Calculated properties

Within PBEsol, silver (Ag) is found to have a volume of 16.7 Å³/atom. Experiment gives it a volume of 17.05 Å³/atom (293 K, diffraction).
Within MACE-MPA-0 (machine-learned potential), CdLuGe (space group P63mc) (remark: doubtful: it relaxed to a cell whose proportions differ from the given one's by over 8%) is found to have a volume of 21.8 Å³/atom.
L12 Rh3Hf was studied in PBE, where its volume equals 15.4 Å³/atom. Experimentally, Rh3Hf (Pm-3m) has a volume of 14.96 Å³/atom (diffraction).
Within SevenNet-0 (machine-learned potential), Pt (space group Fm-3m) is found to have a volume of 15.8 Å³/atom. When it is measured, the volume is 15.09 Å³/atom (diffraction).
Within PET-OMAD-S (machine-learned potential), Li2TlSb (space group Fm-3m) is found to have a volume of 20.9 Å³/atom.
Pt5Ca (space group P6/mmm) was studied in PBEsol, where its volume equals 17.8 Å³/atom.
Within PET-OMAD-S (machine-learned potential), rhombohedral potassium niobate (-0.5% uniaxial strain parallel to [0001]) is found to have a volume of 12.8 Å³/atom. Measurements on unstrained KNbO3 (P4mm) find a volume of 12.98 Å³/atom (diffraction).
MgCd3Te4 (space group Cm) was studied in PET-OMAD-S (machine-learned potential), where its volume equals 34.0 Å³/atom.
potassium hydride (KH) (space group Fm-3m) was studied in r²SCAN+rVV10, where its volume equals 22.1 Å³/atom. When it is measured, the volume is 23.15 Å³/atom (diffraction).
Within PET-OMat-S (machine-learned potential), MoTiN2 (space group P63/mmc) is found to have a volume of 9.9 Å³/atom.
Within SevenNet-l3i5 (machine-learned potential), antifluorite Rb2Te (space group Fm-3m) is found to have a volume of 53.1 Å³/atom.
Within PET-OMAD-S (machine-learned potential), alpha-MgLiP is found to have a volume of 17.7 Å³/atom.